## TaNb2CO2 (Cm, #8), +1.5% [010] uniaxial strain
TPSS results
density of states within about 0.2 eV of the Fermi level: 0.534 states/eV per atom
energy relative to the unstrained cell: 2.426 meV/atom
uniaxial stress, positive in tension: 4.774 GPa

## PbAl2SnO6 (P4/mmm)
r2SCAN results
density: 7.631 g/cm³
mean distance to the nearest neighbour: 1.994 Å
lattice constant a: 3.747 Å
lattice constant c: 7.374 Å
mean distance from the Sn site to its 12 nearest neighbours: 2.537 Å

## AgI (Fm-3m)
GW (G₀W₀@PBE) results
computed band gap: 1.12 eV
experiment: AgI (phase not stated): band gap = 2.8 eV (298 K)

## Mg3SnSe2Te2 (Pmmm, #47), +1.5% [001] uniaxial strain
PET-OMAD-S (machine-learned potential) results
energy relative to the unstrained cell: 1.272 meV/atom
uniaxial stress, positive in tension: 1.098 GPa

## WMo2C3 (P-6m2, #187), under 9 GPa
PET-OMAD-S (machine-learned potential) results
volume: 10.0 Å³/atom

## Cr4Mn4Ge7 (I4/mmm, #139)
PBE results
largest spin moment on one atom: 2.350 μB

## fluorite-type Al2Cu, (001)-plane biaxial strain: -1.5%
EAM (force field) results
lowest optical phonon at the zone centre (negative if imaginary): 321.7 cm⁻¹

## NbOBrI, two-dimensional crystal, both in-plane lattice constants changed by -1.5%
SCAN results
ionization potential: 5.64 eV

## ScSbSTe2, sheet
LDA results
remark: doubtful
electron affinity: 4.72 eV

## NbMoCSi (R3m, #160), (11-20)-plane biaxial strain: -1.2%
r2SCAN results
density of states within about 0.2 eV of the Fermi level: 0.783 states/eV per atom
mean Fermi velocity: 3.708 10⁵ m/s
energy relative to the unstrained cell: 2.920 meV/atom
mean in-plane stress, positive in tension: -3.049 GPa

## ordered CuIn0.5Ga0.5O2 (P2/m, #10)
PBEsol results
electron effective mass: 0.47 m_e

## TlGaSeTe (P3m1, #156)
PET-OMAD-S+D3(BJ) (machine-learned potential) results
shear modulus (Hill average): 15.75 GPa
Young's modulus (Hill average): 40.80 GPa
elastic constant C11: 56.62 GPa
elastic constant C12: 26.72 GPa
elastic constant C13: 19.44 GPa
elastic constant C33: 54.59 GPa

## ordered Sb2Se0.5Te2.5 (Cm, #8), under 4 GPa
PET-OMat-S+D3(BJ) (machine-learned potential) results
volume: 27.3 Å³/atom

## Fe3RhN (Pm-3m, #221)
r2SCAN results
magnetic moment: 1.92 μB/atom
experiment: saturation moment per atom = 1.66 μB (powder, saturation magnetisation)

## InTaO2 (R-3m, #166), under 10 GPa
PBEsol results
lattice constant a: 2.895 Å
lattice constant c: 21.19 Å
density: 10.62 g/cm³
mean distance to the nearest neighbour: 2.280 Å
shortest distance from In to its first shell of neighbours: 2.806 Å
longest distance from In to its first shell of neighbours: 2.895 Å

## Cu6GaSn (Pmm2, #25), +1.6% biaxial (001) strain at constant perpendicular cell length
WC results
remark: doubtful: the k-mesh, or the interpolation on it, may be too coarse
density of states within about 0.2 eV of the Fermi level: 0.295 states/eV per atom

## SbInSe2Te (R3m, #160)
PBE+D3(BJ) results
elastic constant C44: 9.42 GPa
Poisson's ratio (Hill average): 0.331

## GaN (gallium(III) nitride)
PBE results
remark: without LO-TO splitting
highest zone-center phonon: 656 cm-1
experiment: highest zone-centre phonon = 692 cm⁻¹ (300 K, inelastic x-ray scattering)

## TiSi5C6 (P3m1, #156)
PBEsol results
shear modulus (Hill average): 85.52 GPa
Young's modulus (Hill average): 226.0 GPa
elastic constant C11: 442.4 GPa
elastic constant C12: 112.8 GPa
elastic constant C13: 76.02 GPa

## ScTaMn4 (P-6m2), +2.4% biaxial strain in the (0001) plane
PET-OMat-S (machine-learned potential) results
volume: 13.8 Å³/atom

## Li4OI2, two-dimensional crystal
HSE06 results
ionization potential: 6.69 eV

## Ni2NBr (P-4m2, #115)
WC results
density of states within about 0.2 eV of the Fermi level: 0.705 states/eV per atom

## SrFeO2 (P4/mmm, #123), AFM stacking of FM (110) layers
WC results
remark: doubtful
density of states within about 0.4 eV of the Fermi level: 0.398 states/eV per atom

## YNi2Si2 (I4/mmm)
PET-MAD-S 1.6 (machine-learned potential) results
remark: without LO-TO splitting
highest zone-center phonon: 369 cm-1

## PbSi2C2Sn (P3m1, #156)
LDA results
remark: doubtful
density of states within about 0.4 eV of the Fermi level: 0.259 states/eV per atom

## In2ScAlO6 (P4/mmm, #123)
PW91 results
computed band gap: 0.00 eV

## ordered Sc2Se1.5Te1.5 (C2, #5)
PET-OMAD-S (machine-learned potential) results
volume: 25.3 Å³/atom

## CdBr2 (cadmium(II) bromide), two-dimensional crystal
LDA results
electron affinity: 4.11 eV

## NbW2MoSe8 (P3m1)
PBE+D3(BJ) results
formation energy: -0.65 eV/atom

## FePt2Ni5 (P4/mmm, #123)
r2SCAN results
remark: doubtful: it includes the strain energy of another functional's geometry
formation energy: -0.16 eV/atom

## TiMoSSe3 (P3m1, #156), using the WMoSSe3 cell parameters
rev-vdW-DF2 results
density of states within about 0.2 eV of the Fermi level: 0.238 states/eV per atom

## TaWMo2C4 (P-6m2, #187)
SevenNet-l3i5 (machine-learned potential) results
formation energy: 0.01 eV/atom